First-principles data

| Compound | Space group | Method | Compression modulus [GPa] | lab value |
|---|---|---|---|---|
| Rh2BeGe | Fm-3m | DFT (r2SCAN) | 230 | - |
| kravtsovite (PdAg2S) | - | DFT (r2SCAN) | 85 | - |
| Si3BC3P | P3m1 | DFT (r2SCAN) | 208 | - |
| D023-ZrGa3 | I4/mmm, #139 | DFT (r2SCAN) | 107 | - |
| TiCuSn intermetallic | P63mc, #186 | DFT (r2SCAN) | 108 | - |
| SrHfS2 | P63/mmc | DFT (r2SCAN) | 97 | - |
| Rh2O3(II) | - | DFT (r2SCAN) | 263 | - |
| La3CuGeS7 | P63, #173 | DFT (r2SCAN) | 64 | - |
| DyBi3O6 | R-3 | DFT (r2SCAN) | 55 | - |
| Li2PdO3 (lithium palladium oxide) | C2/m, #12 | DFT (r2SCAN) | 117 | - |
| spinel CuRh2S4 | Fd-3m | DFT (r2SCAN) | 120 | - |
| Nd2MgN2Se | P63/mmc, #194 | DFT (r2SCAN) | 101 | - |
| rocksaline MgMoN2 | - | DFT (r2SCAN) | 264 | - |
| zinc-blende ZnS | - | DFT (r2SCAN) | 79 | bulk modulus = 77.1 GPa |
| rock-salt CaSe | - | DFT (r2SCAN) | 52 | bulk modulus = 52 GPa (298 K, isothermal) |
| LiDySe2 (lithium dysprosium selenide) | R-3m, #166 | DFT (r2SCAN) | 45 | - |
| Nd2O2Se | P-3m1, #164 | DFT (r2SCAN) | 108 | - |
| TcO2 (technetium oxide) | P42/mnm, #136 | DFT (r2SCAN) | 249 | - |
| pyrochlore Sm2Ti2O7 | - | DFT (r2SCAN) | 202 | bulk modulus = 185.4 GPa (pyrochlore, single crystal, single-crystal high-pressure XRD) |
| ZrGa intermetallic | I41/amd, #141 | DFT (r2SCAN) | 123 | - |
| Sr2SF2 | P-3m1 | DFT (r2SCAN) | 62 | - |
| cubic perovskite KPaO3 | - | DFT (r2SCAN) | 144 | - |
| Ca2GaPaO6 (calcium gallium protactinium oxide) | P21/c, #14 | DFT (r2SCAN) | 153 | - |
| beta-Ga2O3 | - | DFT (r2SCAN) | 182 | bulk modulus = 182.6 GPa (single crystal, resonant ultrasound spectroscopy) |
| cubic perovskite BaPaO3 | - | DFT (r2SCAN) | 125 | - |
| PaON | P4/nmm, #129 | DFT (r2SCAN) | 246 | - |
| β-MnO2 | P42/mnm, #136 | r2SCAN+U | 250 | bulk modulus = 260 GPa (pyrolusite, isothermal) |
| TaSbO5 | P-1 | DFT (r2SCAN) | 140 | - |
| rock-salt SrO | Fm-3m | DFT (r2SCAN) | 94 | bulk modulus = 91 GPa |
| Dy2S3 (dysprosium sulfide) | Pnma, #62 | DFT (r2SCAN) | 87 | - |
| HfZrGa3Bi intermetallic | Cmcm, #63 | DFT (r2SCAN) | 99 | - |
| LaInS3 | Pnma | DFT (r2SCAN) | 80 | - |